DFT results

compound; space group; system; functional; V/N [Å³/atom]; experiment
α-tungsten monocarbide; -; -2.4% uniaxial strain along [1-100]; DFT (LDA); 10.0; unstrained WC (P-6m2): volume = 10.32 Å³/atom (diffraction)
NbMo8; I4/mmm, tetragonal; +1% biaxial strain in the (001) plane; HSEsol; 15.6; -